First-principles data

Compound & Symmetry & System & Theory & Remark & Bulk modulus [GPa] & experimental value \\
\hline
rhombohedral Mg5Hg2S6Te & R3m, no. 160 & - & PET-OMat-S (machine-learned potential) & - & 49 & - \\
rhombohedral Ga7Sb4As3 & R3m, no. 160 & - & PET-OMAD-S (machine-learned potential) & - & 53 & - \\
SnSi5C6 & C2 & - & GFN1-xTB (tight binding) & - & 195 & - \\
WV2 & Fd-3m & - & r2SCAN & - & 248 & - \\
monoclinic Al2Co2Ti3 & C2/m, no. 12 & - & MACE-MPA-0 (machine-learned potential) & - & 146 & - \\
hcp Al & P6_3/mmc, no. 194 & - & PBEsol & - & 79 & Al (Fm-3m): bulk modulus 70 GPa (approximate) \\
trigonal AlIn5P6 & P3m1, no. 156 & - & GFN1-xTB (tight binding) & - & 68 & - \\
NbPtNi2Si4 & Pm & - & PET-OMat-S (machine-learned potential) & - & 158 & - \\
BaTe3 & P-421m & - & vdW-DF2 & - & 27 & - \\
simple cubic Sb & - & - & MACE-MPA-0 (machine-learned potential) & - & 47 & Sb (R-3m): bulk modulus 38.3 GPa (298 K) \\
cubic Bi3La & Pm-3m, no. 221 & - & PET-OMat-S (machine-learned potential) & - & 52 & - \\
rhombohedral SnMgN2 & R3m, no. 160 & - & PBEsol & - & 122 & - \\
delta-HfN & - & - & PBE & - & 267 & bulk modulus 306 GPa (rock salt) \\
tetragonal Zr2CaSrO6 & P4/mmm, no. 123 & - & rigid-ion Morse (force field) & - & 184 & - \\
MnFe2Pd3 & Pmmm & - & MACE-MPA-0 (machine-learned potential) & - & 156 & - \\
orthorhombic Mg6SeSTe4 & C222, no. 21 & - & PET-MAD-S 1.6+D3(BJ) (machine-learned potential) & - & 41 & - \\
cubic Li3P & Fm-3m, no. 225 & - & SevenNet-0 (machine-learned potential) & - & 36 & Li3P (hexagonal Na3As-type, P63/mmc): bulk modulus 30 GPa (powder, 300 K, XRD pressure-volume data) \\
cubic GaIn3As4 & P-43m, no. 215 & - & PET-OMAD-S (machine-learned potential) & - & 56 & - \\
SnO & Fm-3m & - & r2SCAN & - & 107 & SnO (P4/nmm): bulk modulus 35 GPa (powder, energy-dispersive X-ray diffraction under pressure) \\
hexagonal GaN & P6_3/mmc, no. 194 & at 10 GPa & GFN1-xTB (tight binding) & - & 141 & GaN (hexagonal, P63mc) at ambient pressure: bulk modulus 188 GPa \\
NaCl-type SnS & - & - & r2SCAN & - & 59 & SnS (alpha): bulk modulus 36.6 GPa \\
rhombohedral PbAg2Ba & R-3m, no. 166 & - & PET-OMat-S (machine-learned potential) & - & 31 & - \\
rocksalt HfC & Fm-3m, no. 225 & - & r2SCAN & - & 246 & bulk modulus 241 GPa (298 K) \\
B2 TiNi & - & - & PET-OMAD-S (machine-learned potential) & - & 161 & bulk modulus 140 GPa (B2) \\
HgZn2SSe2 & Imm2 & - & MACE-MPA-0 (machine-learned potential) & - & 54 & - \\
wurtzite BeTe & - & - & PBE & doubtful & 119 & BeTe (zinc blende (B3), F-43m): bulk modulus 66.8 GPa (powder, 300 K) \\
LuInAl2As4 & P4/mmm & - & PET-OMAD-S (machine-learned potential) & - & 76 & - \\
cubic AlAg2Li & Fm-3m, no. 225 & - & optB88-vdW & - & 75 & - \\
orthorhombic MoZr2NbB8 & Pmmm, no. 47 & - & PET-OMat-S (machine-learned potential) & - & 253 & - \\
monoclinic Zr4Si3Ge & P2/m, no. 10 & - & PET-MAD-S 1.6 (machine-learned potential) & - & 102 & - \\
triclinic HfGeSi2O8 & P1, no. 1 & - & MACE-MPA-0 (machine-learned potential) & - & 204 & - \\
CsCl-type RuV & - & - & PBEsol & - & 277 & - \\